| Compound | Space group | Case | Method | Computed Eg [eV] | expt. |
|---|---|---|---|---|---|
| WMo3Se2Te6 | P3m1 | -1.2% biaxial strain in the (0001) plane | rVV10 | 0.4 | - |
| tetragonal Al2CoRh | #123 | +0.75% strain applied along the [100] axis | DFT-LDA | 0.0 | - |
| SnLa2TiO6 | R-3 | - | r2SCAN0 | 3.2 | - |
| tetragonal sodium gallium hydride | #137 | - | GW (G0W0 from PBE) | 6.0 | - |
| In2SeS | P-3m1 | +0.5% biaxial strain in the (0001) plane | PBEsol+D3(BJ) | 0.5 | - |
| hexagonal HfSiC2 | #187 | - | r2SCAN meta-GGA | 0.0 | - |
| trigonal TiZrHfPb3O9 | #156 | -1% isotropic strain within the (0001) plane | PBE0 | 4.8 | - |
| MgCdZnO3 | P-3m1 | -1% biaxial strain in the (11-20) plane | HSE06 hybrid DFT | 2.6 | - |
| orthorhombic HfWO4 | #65 | -1.2% isotropic strain within the (001) plane | DFT-LDA | 0.0 | - |
| rhombohedral Ta3Ti | #166 | - | DFT (PBE) | 0.0 | - |
| tetragonal silica | #141 | pressure: 4 GPa | DFT (PBE) | 6.4 | SiO2 (amorphous, fused silica) at ambient pressure: band gap 9.0 eV (298 K) |
| monoclinic Ni2RuTiSi8 | #10 | pressure: 6 GPa | revTPSS | 0.0 | - |
| Pb3MgNb2O9 | P-3m1 | - | LDA (VWN) | 2.5 | Pb3MgNb2O9 (alloy, Pm-3m): band gap 3.41 eV (spectroscopic ellipsometry) |
| trigonal Zn5Cd3S8 | #156 | uniaxial strain ∥ [1-100]: +3%, transverse dimensions constant | HSEsol | 2.2 | - |
| tetragonal Al2CoRu | #123 | - | r2SCAN+rVV10 | 0.0 | - |
| tetragonal ZnMgO2 | #115 | - | DFT-LDA | 2.0 | Mg0.5Zn0.5O (alloy): band gap 4.5 eV (film, metastable solid solution) |
| CrB-type YSi | Cmcm | - | DFT (PBE) | 0.0 | band gap 0 eV (metallic, no gap) |
| CAsH6F | - | 2D slab | HSEsol | 5.5 | - |
| TiMoCoNi | F-43m | on the lattice of TiMoCoAl | RPBE | 0.0 | - |
| monoclinic Nb2YLaO8 | #3 | +1.5% isotropic strain within the (100) plane | HSE06@PBE | 5.4 | - |
| trigonal Ta5Ti3C4 | #156 | -0.5% strain applied along the [0001] axis | DFT (PBEsol) | 0.0 | - |
| hexagonal Nb4C3Hf | #194 | - | RPBE | 0.0 | - |
| TiRuIr2O8 | Cmm2 | - | DFT (PBEsol) | 0.0 | - |
| orthorhombic lutetium niobate | #65 | - | HSE06@PBE | 4.3 | - |
| luzonite Ga3AlAs4 | - | - | HSE06@PBE | 1.2 | Ga0.75Al0.25As (alloy, F-43m): band gap 1.81 eV (film, 300 K, direct, reflectivity) |
| orthorhombic SiZr3O8 | #25 | - | HSE06+D3(BJ) | 4.3 | - |
| tetragonal TiPbSr2O6 | #87 | - | DFT-LDA | 1.8 | - |
| trigonal NbHf5N6 | #164 | under biaxial strain of +1% in the (0001) plane, other dimensions fixed | DFT (PBE) | 0.0 | - |
| tetragonal Al6CoRhRu4 | #99 | +2.25% isotropic strain within the (001) plane | DFT (PBE) | 0.0 | - |
| cubic Si5Ge3 | #215 | - | GLLB-SC | 0.8 | - |
| orthorhombic MoW2Ta2 | #42 | - | DFT (PBE) | 0.0 | - |
| trigonal TiSi3C4 | #156 | pressure: 4.5 GPa | r2SCAN0 | 2.4 | - |